Computed values

Sn4Ge3 [C2/m]
functional: LDA (VWN)
calculated band gap: 0.00 eV

FeSi-type ruthenium monosilicide [P213]
functional: r2SCAN
calculated band gap: 0.27 eV
experiment: band gap = 0.26 eV (electrical transport)

Ti4CN3 [C2/m], +2% biaxial strain in the (010) plane, other dimensions held
functional: PBE
calculated band gap: 0.00 eV

PbAsSe, ultrathin sheet
functional: r2SCAN
calculated band gap: 0.97 eV

gallium aluminum phosphide (Ga5AlP6) [Cm], (001) biaxial strain, ε = +1%
functional: PBEsol
calculated band gap: 1.42 eV

cadmium mercury zinc sulfide (CdHg3Zn2S6) [P3m1]
functional: HSE06@PBE
calculated band gap: 1.09 eV

Zr2HfCN2 [P3m1]
functional: PW91
calculated band gap: 0.00 eV

manganese zirconium tin oxide (Mn2ZrSnO6) [R3]
functional: PBEsol
remark: doubtful
calculated band gap: 1.09 eV

NbTa3P4 [Pm], +2.4% uniaxial strain along [100]
functional: PW91
calculated band gap: 0.00 eV

antifluorite dimagnesium silicide
functional: HSEsol
calculated band gap: 0.54 eV
experiment: band gap = 0.77 eV (antifluorite, 0 K, indirect)

PdFeAs2Se2 [P21], at a pressure of 5 GPa
functional: PBEsol
calculated band gap: 0.32 eV

potassium sodium indium arsenide (K2NaInAs2) [Ibam], at the lattice parameters of K2NaGaAs2
functional: PBE
calculated band gap: 0.83 eV

chromium difluoride [P21/c], +2.25% uniaxial deformation along [100], cell otherwise fixed
functional: PBE
calculated band gap: 0.77 eV

gallium aluminum nitride (GaAl2N3) [I-4m2]
functional: PBEsol+D3(BJ)
calculated band gap: 3.14 eV
experiment: GaAl2N3 (alloy, P63mc): band gap = 4.87 eV (film, optical transmittance and reflectance)

Mo4S7Se [P3m1]
functional: GFN1-xTB (tight binding)
remark: doubtful: it relaxed to a cell whose proportions differ from the given one's by over 8%
calculated band gap: 0.47 eV

ScTaO4 [Cmc21]
functional: PBE
calculated band gap: 3.51 eV

TiMoCN [Pm], at the lattice parameters of CrTiCN
functional: optB86b-vdW
calculated band gap: 0.00 eV

Sn2ZrGeO8 [Cmm2]
functional: HSE06@PBE
calculated band gap: 3.65 eV

hexagonal trisodium bismuthide [P63/mmc]
functional: LAK
calculated band gap: 0.00 eV
experiment: Na3Bi (P63/mmc): band gap = 0.36 eV (film, 1 layer, 5 K, scanning tunnelling spectroscopy)

lanthanum nickel sulfide (La2NiS4) [I4/mmm], uniaxial strain ε = -1% along [001]
functional: PBE
calculated band gap: 0.00 eV

indium gallium aluminum phosphide (In2GaAlP4) [Cm]
functional: HSE06@PBE
calculated band gap: 2.05 eV
experiment: Al0.25Ga0.25In0.5P (alloy, F-43m): band gap = 2.25 eV (disordered alloy, at direct-indirect crossover composition)

intermetallic Ni2AgCu3 [Pm]
functional: r²SCAN+rVV10
calculated band gap: 0.00 eV

cinnabar-type mercuric selenide, (0001) biaxial strain, ε = +1.5%
functional: LAK
calculated band gap: 1.09 eV
experiment: unstrained HgSe (F-43m): band gap = 0.0 eV (zero-gap material)

lead aluminum niobium oxide (Pb2AlNbO6) [P4/mmm]
functional: HSE06@PBE
calculated band gap: 2.46 eV

hafnium aluminum carbide (Hf3Al3C5) [P63/mmc], (0001) biaxial strain, ε = +1%
functional: r2SCAN
calculated band gap: 0.00 eV

lithium zirconium sulfide (LiZrS2) [R3m]
functional: LDA
calculated band gap: 0.00 eV

In4BAs2Sb3 [R3m]
functional: HSEsol
calculated band gap: 0.00 eV

Pb2HfTiO6 [P4mm], +2% biaxial strain in the (001) plane
functional: B3LYP
calculated band gap: 4.04 eV

barium scandium zirconium oxide (BaSc2ZrO6) [P4/mmm]
functional: HSE03
calculated band gap: 2.22 eV

cubic perovskite barium titanium oxide, at a pressure of 4 GPa
functional: PBE
calculated band gap: 1.75 eV
experiment: BaTiO3 (Pm-3m) at ambient pressure: band gap = 3.41 eV (thermal gap from high-temperature equilibrium conductivity (above 600 C), conductivity minimum vs PO2)

strontium zirconium ruthenium oxide (Sr2ZrRuO6) [C2/m]
functional: PBE
calculated band gap: 0.00 eV

strontium lead titanium oxide (SrPbTi2O6) [Imm2], uniaxial strain ε = +1.5% along [001]
functional: HSE06
calculated band gap: 3.63 eV
experiment: Pb0.5Sr0.5TiO3 (alloy): optical gap = 3.55 eV (film)